First-principles data

Crystal  Symmetry  System  lab value  Theory  Remark  Result
cubic BaTi$_2$SnO$_6$  Fm-3m, #225  -  -  SevenNet-0 (machine-learned potential)  without LO-TO splitting  highest phonon wavenumber at q = 0 (without LO–TO splitting) 747 1/cm
β-LiGaO$_2$  -  -  -  DFT (PBEsol)  -  m$_e$* 0.40 m₀
rhombohedral AgCuBr$_2$  R3m, #160  -  -  revPBE  -  volume per atom 29.0 Å3/atom
perovskite KNiF3  Pm-3m  +0.8% biaxial strain in the (001) plane  unstrained KNiF3 (perovskite, Pm-3m): density = 3.99 g/cm³  DFT (PBEsol)  doubtful  theoretical density 4.119 g/cc; average distance from each atom to its closest neighbor 2.143 Å; smallest first-neighbour distance of potassium 2.798 Å; longest K–X distance (X = first-shell neighbor) 2.818 Å; lattice strain Δd/d$_0$ of the (001) planes -0.580 %
hexagonal WS$_2$  P6$_3$/mmc, #194  under biaxial strain of +1% in the (0001) plane  unstrained WS2 (P63/mmc): volume = 17.68 Å³/atom (diffraction)  DFT-LDA  -  volume per atom 17.4 Å3/atom
GeSiS4  I-4  +1.5% uniaxial strain along [001]  -  DFT (PBE)  without LO-TO splitting  highest phonon wavenumber at q = 0 (without LO–TO splitting) 507 1/cm
trigonal Ge$_2$Ga$_2$Te$_5$  P-3m1, #164  (0001) in-plane biaxial strain of +1.6%, no out-of-plane cell relaxation  -  DFT (PBEsol)  doubtful  electronic density of states near the Fermi level (within about 0.2 eV) 0.364 states/eV per atom
rhombohedral NiPd  R-3m, #166  at 3 gigapascals  -  EAM (force field)  -  volume per atom 13.0 Å3/atom